formula  space group  system  method  remark  result  observed
HfZrO<sub>4</sub>  I4<sub>1</sub>/a  -  PBEsol  -  cell volume per atom 10.9 A^3/atom  -
Ba2Cd  I4/mmm  -  PBEsol  -  cell volume per atom 43.6 A^3/atom  volume = 46.23 Å³/atom (diffraction)
Cu<sub>2</sub>Al<sub>2</sub>Rh  P4/m  m/n superlattice, m = 1, n = 1  PBEsol  -  D(E) averaged from about 0.4 eV below to about 0.4 eV above E<sub>F</sub> 0.380 states/eV per atom  -
Ga<sub>2</sub>Au<sub>2</sub>Ba  P4/nmm  -  OFR2  -  spectral reflectance at 589 nm 65.27 %; n(589 nm) 2.153; extinction coefficient κ (λ = 589 nm) 3.854; n(193 nm) 0.948; extinction coefficient κ (λ = 193 nm) 1.837  -
SnGeO4  Cmmm  -  LDA  doubtful: it includes the strain energy of another functional's geometry  formation enthalpy -1.85 eV atom⁻¹  -
PbSn<sub>2</sub>GaIr<sub>4</sub>  P-6m2  m/n superlattice, m = 2, n = 2  PET-OMat-S (machine-learned potential)  -  formation enthalpy -0.07 eV atom⁻¹  -
SrCuAlN  P4/nmm  -  PBEsol+D3(BJ)-ATM  -  cell volume per atom 16.3 A^3/atom  -
CoZr<sub>2</sub>  I4/mmm  -  SOGGA  -  magnetic moment per atom 0.21 μB/atom  -
ScTiAu2  Pmm2  1 + 1 superlattice  r²SCAN  -  theoretical band gap 0.00 eV  -
Zn<sub>2</sub>Ca<sub>3</sub>Sr<sub>3</sub>  Pmma  m/n superlattice, m = 2, n = 2  BEEF-vdW  -  D(E) averaged from about 0.4 eV below to about 0.4 eV above E<sub>F</sub> 1.014 states/eV per atom  -
MoNbS<sub>4</sub>  R3m  m/n superlattice, m = 2, n = 2  LDA  doubtful: it includes the strain energy of another functional's geometry  formation enthalpy -1.25 eV atom⁻¹  -
Al<sub>6</sub>NbTa  P4/mmm  m/n superlattice, m = 1, n = 1  WC  -  theoretical band gap 0.00 eV  -